crystal	symmetry	method	average volume per atom [Å3/atom]	experiment
In1 Nb1 O4	#30	PET-MAD-S 1.6 (machine-learned potential)	12.1	In1 Nb1 O4 (P2/c): volume = 11.96 Å³/atom (diffraction)